First-principles data

- hcp Re [P63/mmc], at 2 GPa: EAM (force field) (remark: without LO-TO splitting) maximum zone-center phonon frequency (no LO-TO splitting) 251 cm^-1
- monoclinic Mg3SbAs [No. 12]: PET-OMAD-S (machine-learned potential) average volume per atom 23.4 Å³ per atom
- LaMgBN [P4/nmm]: PBEsol incompressibility 99 GPa
- trigonal AlBaGeH [No. 156]: PBEsol lattice constant a 4.330 Å, unit-cell edge length c 5.103 Å, mass per unit volume 4.770 g/cc, ⟨dNN⟩ 2.148 Å, minimum first-shell coordination distance d_min of Ge 2.537 Å, longest center-to-vertex distance in the Ge coordination polyhedron 2.537 Å [experiment: a = 4.345 Å (powder diffraction)]
- trigonal GaIn2N3 [No. 164]: PBEsol isotropic shear modulus μ (Hill approximation) 94.65 GPa, aggregate Young's modulus Y (VRH) 243.8 GPa, elastic stiffness c11 322.4 GPa, elastic stiffness c12 151.7 GPa, elastic stiffness c13 96.74 GPa
- Pt3Al [I4/mcm]: PET-OMAD-S (machine-learned potential) incompressibility 230 GPa
- cubic Ca3NSb [No. 221], -0.8% uniaxial strain along [001]: PBEsol (remark: doubtful: the gap is so narrow that the bands may be inverted) harmonic mean of the directional hole effective masses 0.141 m₀
- tetragonal TaN (tantalum nitride) [No. 109]: PBE calculated Eg^dir 0.844 eV
- epsilon-TiH2 [I4/mmm]: r2SCAN bulk resistivity at room temperature 21.4 micro-ohm cm [experiment: TiH2 (Fm-3m): resistivity = 71 μΩ cm (polycrystal, 298 K, AC impedance at 10 Hz)]
- δ-HAlO2 [No. 31]: PBE+D3(BJ) average volume per atom 7.2 Å³ per atom [experiment: volume = 7.05 Å³/atom (diffraction)]
- tetragonal Al5CuMoW [No. 123]: MACE-MPA-0 (machine-learned potential) (remark: without LO-TO splitting) maximum zone-center phonon frequency (no LO-TO splitting) 331 cm^-1
- cubic strontium fluoride: PBEsol calculated Eg^dir 6.993 eV